SnSiO4 in P21, +2% biaxial strain in the (001) plane by DFT (PBEsol) => lattice constant a 5.361 Å, lattice constant b 9.029 Å, lattice constant c 5.283 Å, density 3.157 g/cm³, mean distance to the nearest neighbour 1.677 Å, shortest distance from Si to its first shell of neighbours 1.615 Å
CrWN2 in Pmm2, +2% axial strain in the [010] direction by DFT (PBEsol) => lattice constant a 2.730 Å, lattice constant b 2.829 Å, lattice constant c 4.747 Å, density 11.95 g/cm³, mean distance to the nearest neighbour 2.095 Å, shortest distance from N to its first shell of neighbours 2.091 Å
L10 TiGa, +1.2% axial strain in the [001] direction by DFT (PBE) => lattice constant a 2.804 Å, lattice constant c 4.020 Å, density 6.178 g/cm³, mean distance to the nearest neighbour 2.804 Å, shortest distance from Ti to its first shell of neighbours 2.804 Å, longest distance from Ti to its first shell of neighbours 2.823 Å
HgCd2S2Se in P3m1, biaxial ε_∥ = -1.6%, (0001) plane by DFT (PBEsol) => lattice constant a 4.125 Å, lattice constant c 10.42 Å, density 6.150 g/cm³, mean distance to the nearest neighbour 2.531 Å, shortest distance from S to its first shell of neighbours 2.504 Å, longest distance from S to its first shell of neighbours 2.545 Å
MgZnO2 in Pmc21, -0.8% uniaxial strain along [100] by DFT (PBEsol) => lattice constant a 3.246 Å, lattice constant b 5.631 Å, lattice constant c 5.176 Å, density 4.271 g/cm³, mean distance to the nearest neighbour 1.966 Å, shortest distance from O to its first shell of neighbours 1.960 Å
Lu2YSc3O9 in P3m1, biaxial ε_∥ = -3%, (0001) plane by DFT (r2SCAN) => lattice constant a 3.398 Å, lattice constant c 17.65 Å, density 6.752 g/cm³, mean distance to the nearest neighbour 2.137 Å, shortest distance from Y to its first shell of neighbours 2.117 Å, longest distance from Y to its first shell of neighbours 2.117 Å
alpha-B2O3 in P3121 by DFT (PBEsol) => lattice constant a 4.351 Å, lattice constant c 8.340 Å, density 2.537 g/cm³, mean distance to the nearest neighbour 1.372 Å [measured: a = 4.336, c = 8.34 Å, density = 2.56 g/cm³ (B2O3-I (hexagonal))]
Sm5Co2Ni15Ge8 in Amm2 by DFT (PBE) => lattice constant a 4.048 Å, lattice constant b 25.12 Å, lattice constant c 8.945 Å
Na2CO3 in C2/m, +3.6% biaxial strain in the (100) plane by DFT (PBE) => lattice constant a 8.773 Å, lattice constant b 5.532 Å, lattice constant c 6.365 Å, density 2.331 g/cm³, mean distance to the nearest neighbour 1.691 Å, shortest distance from Na to its first shell of neighbours 2.344 Å [measured: Na2CO3 (C2/m): a = 8.905, b = 5.237, c = 6.045 Å (on the paper's own axes); unstrained Na2CO3 (monoclinic, C2/m): density = 2.532 g/cm³]
karrooite (MgTi2O5) in Cmcm, -1% biaxial strain in the (001) plane by DFT (PBE) => lattice constant a 3.716 Å, lattice constant b 9.717 Å, lattice constant c 10.21 Å, density 3.605 g/cm³, mean distance to the nearest neighbour 1.888 Å, shortest distance from Mg to its first shell of neighbours 2.012 Å [measured: MgTi2O5 (Cmcm): a = 3.739, b = 9.719, c = 10.016 Å (powder XRD, on the paper's own axes); unstrained MgTi2O5 (Cmcm): density = 3.58 g/cm³]
LaMnZn2 in P4/mmm, AFM, alternating (100) planes by DFT (PBEsol) => lattice constant a 3.194 Å, lattice constant c 7.203 Å, density 7.335 g/cm³, mean distance to the nearest neighbour 2.758 Å
SrZrZn4Sb4 in P2/m, biaxial ε_∥ = +1.5%, (001) plane by DFT (PBEsol) => lattice constant a 7.074 Å, lattice constant b 4.553 Å, lattice constant c 7.553 Å, density 6.333 g/cm³, mean distance to the nearest neighbour 2.747 Å, shortest distance from Sb to its first shell of neighbours 2.638 Å
ordered Si0.5Ge0.5 in P3m1 by DFT (PBE) => lattice constant a 3.961 Å, lattice constant c 9.705 Å, density 3.804 g/cm³, mean distance to the nearest neighbour 2.407 Å
1T-SnSSe, P3m1 atomic arrangement with 50% mixed pairs by r2SCAN+D3(BJ) => lattice constant a 3.743 Å, lattice constant c 30.41 Å, density 5.169 g/cm³, mean distance to the nearest neighbour 2.628 Å
ordered GaP0.25As0.75 in Pm, under 1 GPa pressure by DFT (PBEsol) => lattice constant a 6.481 Å, lattice constant b 3.933 Å, lattice constant c 6.807 Å, density 5.117 g/cm³, mean distance to the nearest neighbour 2.393 Å, shortest distance from As to its first shell of neighbours 2.419 Å
α-GaPO4 in P3121, -1% uniaxial strain along [11-20] by DFT (PBE) => lattice constant a 5.006 Å, lattice constant c 11.28 Å, density 3.373 g/cm³, mean distance to the nearest neighbour 1.596 Å, shortest distance from O to its first shell of neighbours 1.546 Å, longest distance from O to its first shell of neighbours 1.547 Å [measured: unstrained GaPO4 (P3121): a = 4.903, c = 11.051 Å (291 K, powder X-ray diffraction); unstrained GaPO4 (trigonal, P3121): density = 3.567 g/cm³]
Ge-IV by DFT (PBE) => lattice constant a 7.062 Å, density 5.479 g/cm³, mean distance to the nearest neighbour 2.476 Å [measured: a = 6.932 Å, density = 5846 kg/m³, or 5.846 g/cm³ (δ, cubic, metastable, decompressed from high pressure)]
NiNbS4 in P-6m2, biaxial ε_∥ = +2.4%, (0001) plane by PBE+D3(BJ) => lattice constant a 3.449 Å, lattice constant c 10.71 Å, density 4.210 g/cm³, mean distance to the nearest neighbour 2.345 Å, shortest distance from Ni to its first shell of neighbours 2.263 Å, longest distance from Ni to its first shell of neighbours 2.263 Å
PdTeSe in P3m1, biaxial ε_∥ = +2%, (11-20) plane by PBE+D3(BJ) => lattice constant a 3.951 Å, lattice constant c 14.86 Å, density 7.927 g/cm³, mean distance to the nearest neighbour 2.610 Å, shortest distance from Te to its first shell of neighbours 2.652 Å, longest distance from Te to its first shell of neighbours 2.669 Å
Ni2Tl3O4 in Fddd by PBE+U => lattice constant a 6.145 Å, lattice constant b 11.45 Å, lattice constant c 16.80 Å
GaPSe4 in I-4, biaxial ε_∥ = -2.4%, (001) plane by DFT (PBE) => lattice constant a 5.828 Å, lattice constant c 9.611 Å, density 4.238 g/cm³, mean distance to the nearest neighbour 2.277 Å, shortest distance from Se to its first shell of neighbours 2.240 Å, longest distance from Se to its first shell of neighbours 2.461 Å
HfTaSi2 in P4/mmm by DFT (r2SCAN) => lattice constant a 3.700 Å, lattice constant c 5.218 Å, density 9.661 g/cm³, mean distance to the nearest neighbour 2.609 Å
Tm2MnB4 in Ibam by DFT (PBE) => lattice constant a 8.009 Å, lattice constant b 10.04 Å, lattice constant c 5.143 Å
Ti4NbN5 in C2/m, -1% biaxial strain in the (010) plane by DFT (r2SCAN) => lattice constant a 9.943 Å, lattice constant b 3.040 Å, lattice constant c 7.348 Å, density 6.097 g/cm³, mean distance to the nearest neighbour 2.095 Å, shortest distance from Ti to its first shell of neighbours 2.069 Å